- TaSiC2 [P3m1]: DFT (PBEsol) V/N 12 Å³/atom
- NaCl-type ScS, at 8 GPa: r2SCAN meta-GGA dimensionless electron–phonon coupling λ_el-ph 0.689, electron mean free path (EMFP) at 300 K 3.820 nm; vs expt.: ScS (rocksalt, Fm-3m) at ambient pressure: electron–phonon coupling constant 0.61 (ceramic, by McMillan's formula, specific heat with McMillan formula)